Simulation summary

ordered Ge0.125Si0.875 in Amm2, #38
functional: SCAN0
calculated smallest direct gap: 2.009 eV

ordered Mg0.5Hg0.5O in C2/c, #15
functional: OFR2
calculated smallest direct gap: 2.258 eV

LuAlO3 in P21/m, #11, in the unit cell of ScAlO3
functional: DFT-LDA
calculated smallest direct gap: 4.567 eV

BaTa2O6 in P4/mmm, #123
functional: HSEsol
calculated smallest direct gap: 3.845 eV
experimental value: BaTa2O6 (tetragonal, P4/mbm): band gap 3.8 eV

GaAlB2P4 in Amm2, #38
functional: HISS+SOC
calculated smallest direct gap: 1.770 eV
orientationally averaged effective hole mass (harmonic average): 0.295 m_0

Cu2AlBSe4 in I-4, +3% uniaxial strain along [001]
functional: GW (G0W0 from r2SCAN)
calculated smallest direct gap: 2.197 eV

ordered Cd0.25Zn0.75S in Amm2, #38, (001)-plane biaxial strain: -1.6%
functional: MS1
calculated smallest direct gap: 2.128 eV
experimental value: Cd0.25Zn0.75S (alloy, P63mc): band gap 3.2 eV (film, optical absorption)

TlNO3 in R3m, #160
functional: HSE06 hybrid DFT
calculated smallest direct gap: 4.947 eV

Fr2AgAsCl6 in Fm-3m, #225, +2.4% (001) biaxial strain, out-of-plane dimension fixed
functional: DD-RSH-CAM
calculated smallest direct gap: 4.010 eV

B2Ga2Al3P7 in R3m, #160
functional: PBEsol0
calculated smallest direct gap: 2.586 eV

ordered Mg0.8Zn0.2O in Immm, #71, (010)-plane biaxial strain: -3%
functional: r2SCAN meta-GGA
calculated smallest direct gap: 4.620 eV

Hf2TiGeO8 in Cmm2, #35
functional: HSE03
calculated smallest direct gap: 3.499 eV

Sr3SeTe2 in P-3m1, #164
functional: PBE0
calculated smallest direct gap: 3.934 eV

CdHg3Zn4S8 in P3m1, #156
functional: GW (G0W0 from r2SCAN)
calculated smallest direct gap: 1.117 eV

6H-SiC in P63mc, +2.4% biaxial strain in the (0001) plane
functional: GW (G0W0 from HSE06)
calculated smallest direct gap: 4.390 eV
experimental value: unstrained SiC (cubic, F-43m): smallest direct gap 6.0 eV (300 K)

Ga2O3 in P63/mmc, #194
functional: HSE06 hybrid DFT
calculated smallest direct gap: 3.936 eV
experimental value: Ga2O3 (β, monoclinic, C2/m): smallest direct gap 4.76 eV